Simulation summary

We ran AFQMC on cohesion (with the RPA's size correction) on ordered Ga0.5Al0.5N in P3m1, #156 and found that its auxiliary-field QMC cohesive energy E_coh is 5.21 eV atom⁻¹ and its ratio of the correlation contribution to the total cohesive energy is 39.1 %. When Ca1 Cu1 O2 in P4/mmm, #123 is calculated with DFT (r2SCAN), the ΔEf is -2.00 eV atom⁻¹. We ran DFT (r2SCAN) on the (21-32) surface of LaNi4Ga in P-6m2 (no spin) and found that its surface energy σ is 1.65 J/m^2. When PbGaO(BO3) in Pnma is calculated with r²SCANh, the average volume per atom is 12.2 Å³ per atom. Measurements on it find a volume of 12.14 Å³/atom (299 K, diffraction). We ran DFT (r2SCAN) on AcB6 in Pm-3m and found that its average volume per atom is 10.6 Å³ per atom. We ran DFT (r2SCAN) on La1 Ni1 O4 in P-1, #2 and found that its calculated bandgap is 0.56 eV. We ran DFT (r2SCAN) on P1 Si1 in P6_3/mmc, #194 and found that its ΔEf is -0.18 eV atom⁻¹. As measured, P1 Si1 (Cmc21) has a formation enthalpy of -62 kJ/mol (298 K, relative to white phosphorus). We ran AFQMC on cohesion (against r²SCAN) on Ag1 F1 Sr1 Te1 in P4/nmm, #129 and found that its AFQMC correction to the cohesive energy is -0.05 eV atom⁻¹. We ran r²SCAN+rVV10 on As1 Na1 Sr1 in P-62m, #189 and found that its average volume per atom is 26.7 Å³ per atom. Measurements on As1 Na1 Sr1 (P-62m) find a volume of 27.04 Å³/atom (diffraction). When BaBe2Si2O7 in Pmn21 is calculated with DFT (r2SCAN), the G-modulus is 70 GPa and the E is 168 GPa. When Al1 Fe5 Mn2 in P4/mmm, #123 (j: 0.85, double counting: fixed, bands: pbesol, kelvin: 600) is calculated with PBEsol+DMFT at 600 K with J = 0.85 eV and a fixed double counting, the smaller of the magnetic-ion shares of the valence and conduction band edge states in DMFT, taken as 0 when no gap exists or a wide band sets it is 0.00 %. When Be1 F4 K1 Li1 in P6_3, #173 is calculated with hybrid DFT (HSE06), the calculated direct band gap is 9.29 eV. We ran DFT-PBEsol on Ge2 Ru1 Y3 in Pnma, #62 and found that its magnetic moment is 0.00 Bohr magnetons per atom. We ran DFT (r2SCAN) on the (211) face of Ca3 In1 N1 in Pm-3m, #221 and found that its surface energy σ is 0.84 J/m^2. When Ge3 Na1 P3 in Pmc2_1, #26 is calculated with DFT (r2SCAN), the optical permittivity ε_opt is 8.40, the lowest optical phonon frequency at Γ is 47 1/cm and the wavenumber of the highest vibrational mode at the Brillouin zone center with TO–LO splitting is 400 1/cm. When Mn4 Sm3 Sn4 in Immm, #71 is calculated with DFT (r2SCAN), the ΔEf is -0.54 eV atom⁻¹.